DFT results

[r2SCAN meta-GGA] Sc2NO (No. 166), Zr_Sc, 1 out of 26: lattice parameter along the a axis = 3.158 angstrom, lattice parameter c = 15.57 angstrom, average distance from the impurity site to the 6 nearest atoms = 2.277 angstrom, change in average atomic volume = 0.348 %
[r2SCAN meta-GGA] Fe5Si3 (No. 193), Co_Si, 1 out of 12 (remark: doubtful: the cells may differ in a second way, such as a distortion that only some of them made, so their differences needn't come from the stated change): lattice parameter along the a axis = 6.726 angstrom, lattice parameter c = 4.657 angstrom, average distance from the impurity site to the 11 nearest atoms = 2.485 angstrom, change in average atomic volume = 0.909 %
[r2SCAN meta-GGA] Mg2Zn6S7Se (P3m1), B substituting for Zn (site 3 of 6), 1 in 18: theoretical largest energy gap near the Fermi level = 2.677 eV, theoretical HOMO-LUMO energy gap ΔE_HL = 0.000 eV
[r2SCAN meta-GGA] MgYRh4Sb2 (11-20) (No. 166), slab thickness = 4.4 Å: N(E) within ~0.2 eV of E_F = 0.366 states/eV per atom
[HSE06 hybrid DFT] V4SiSb2 (101) (No. 140), slab thickness = 10.5 Å: work function φ = 4.27 eV
[MACE-MPA-0 (machine-learned potential)] Zn2SiO4-V (No. 74), Ag_Zn (site 2 of 3), 1 out of 8: energy of substitution = 3.40 eV
[HSEsol] ordered Ba3Sn0.5Ge0.5O (No. 225): theoretical band-gap energy = 0.00 eV
[GGA-PBEsol] Ba2Si3O8 (P21/c), (100) surface, 12.4 Å film: conduction band minimum below the vacuum level = 1.46 eV
[GGA-PBEsol] FeRuCo6Ni6 (Amm2): formation energy per atom = 0.03 eV/atom
[HSE06+D3(BJ)] Pd3NiSe8 (C2/m), sheet, 1 layer: theoretical band-gap energy = 0.90 eV
[MS-B86bl] BeGeSb2 (I-42d), (110) surface, 10.3 Å film: E_vac − E_VBM = 4.61 eV
[HSE06 hybrid DFT] Co5Sn7 (No. 107), Fe_Co (9-fold site), 1 out of 15: N(E) within ~0.4 eV of E_F = 0.353 states/eV per atom
[HSE12s] LiCu2Si (110) (No. 225), slab thickness = 4.0 Å (remark: doubtful: it includes the strain energy of another functional's geometry): E_surf = 0.89 J/m^2
[GGA-PBEsol] NaBeP (11-20) (No. 194), slab thickness = 9.2 Å: E_vac − E_VBM = 4.72 eV
[PBEsol+DMFT] NbMnRuIr (110) (No. 216), slab thickness = 8.7 Å: theoretical band-gap energy = 0.00 eV
[r2SCAN meta-GGA] ordered SrPb2Te0.5Se2.5 (No. 12): cell volume per atom = 31.0 Å3/atom
[r2SCAN meta-GGA] CdZnSe2 (Pmn21), (100) surface, 4.1 Å film: conduction band minimum below the vacuum level = 3.41 eV
[GGA-PBEsol] double perovskite LiLa2RuO6 (remark: not the ground state): highest spin magnetic moment among all atomic sites = 1.592 μ_B [expt.: ordered moment = 2.2 μB (powder, for Ru, neutron diffraction)]
[HSE06 hybrid DFT] TiPt2Al4 (11-20) (No. 166), slab thickness = 10.7 Å: net magnetic moment μ = 0.08 Bohr magnetons per atom
[r2SCAN meta-GGA] TaAs (P63/mmc), (10-10) surface, 11.6 Å film: E_surf = 1.58 J/m^2
[HSE03] SrAs2O6 (10-11) (No. 193), slab thickness = 3.9 Å: theoretical band-gap energy = 5.15 eV
[r2SCAN meta-GGA] MgLaNiAl (No. 36): N(E) within ~0.2 eV of E_F = 0.369 states/eV per atom
[GGA-PBEsol] Al2PAs (Pmn21), (100) surface, 5.9 Å film: conduction band minimum below the vacuum level = 4.54 eV
[r2SCAN meta-GGA] clinopyroxene NaFeGe2O6, neutral V_O (2-fold site), 40-atom simulation cell, with respect to the elemental phases (remark: not the ground state): energy of formation = 3.54 eV
[PET-OMAD-S (machine-learned potential)] VWPd4 (P4/mmm): cell volume per atom = 14.4 Å3/atom
[GGA-PBEsol] Ba2PtGa (No. 160): K_0 = 18 GPa
[SevenNet-l3i5 (machine-learned potential)] Rb2Cu2ZrS4 (No. 12) (remark: without LO-TO splitting): highest phonon wavenumber at q = 0 (without LO–TO splitting) = 306 1/cm
[r2SCAN meta-GGA] ordered Cd0.25Zn0.75O (No. 4), As_O (site 1 of 4), 1 out of 16: total spin magnetic moment of the cell = 1 μ_B, highest spin magnetic moment among all atomic sites = 0.295 μ_B
[sX-LDA] CaPb2Br6 (No. 12), 2D form, 2 ML: theoretical band-gap energy = 3.76 eV
[GGA-PBEsol] ScPtAl (No. 62): N(E) within ~0.4 eV of E_F = 0.520 states/eV per atom
[PET-MAD-S 1.6 (machine-learned potential)] Ta3Ag2 (I4/mmm): isotropic shear modulus μ (Hill approximation) = 48.48 GPa, VRH Young's modulus = 131.1 GPa, elastic constant C11 = 180.6 GPa, elastic constant C12 = 144.8 GPa, elastic constant C13 = 119.6 GPa, elastic constant C33 = 200.2 GPa
[r2SCAN meta-GGA] HfTi2V2N5 (110) (No. 139), slab thickness = 4.2 Å: N(E) within ~0.2 eV of E_F = 0.531 states/eV per atom